Calculated properties

We ran WC on TiCoBi (F-43m, No. 216) and found that its lowest optical phonon at the zone centre (negative if imaginary) is 208.7 cm⁻¹.
We ran DFT-PBE on MnFePt2 (Pmmm, No. 47) (ε_[010] = +1.6%, uniaxial) and found that its lattice constant a is 2.760 Å, its lattice constant b is 3.754 Å, its lattice constant c is 5.518 Å, its density is 14.55 g/cm³, its mean distance to the nearest neighbour is 2.704 Å and its shortest distance from Fe to its first shell of neighbours is 2.701 Å.
When Al3B5N8 (Imm2, No. 44) (at 4.5 gigapascals) is calculated with rev-vdW-DF2, the volume is 9.3 Å³/atom.
When PtCo2NiSi8 (C2/m, No. 12) is calculated with LAK (remark: doubtful: it includes the strain energy of another functional's geometry), the energy of formation is -0.24 eV/atom.
When stishovite (SiO2) (P42/mnm, No. 136) is calculated with DFT-HSE06, the calculated smallest direct gap is 7.303 eV. Measurements on it find an optical gap of 8.75 eV (single crystal, 290 K, optical absorption threshold).
We ran GFN1-xTB (tight binding) on WMoS4 (P-6m2, No. 187) (ε_biax = +1.5% in the (0001) plane) (remark: doubtful: it relaxed to a cell whose proportions differ from the given one's by over 8%) and found that its volume is 17.7 Å³/atom.
When SnSbF (P-6m2) is calculated with DFT (LDA), the volume is 19.7 Å³/atom.
We ran DFT-PBEsol on BaTiNi2Sb2 (R3m) (+1% uniaxial strain along [0001]) and found that its mean transverse strain is -0.265 %.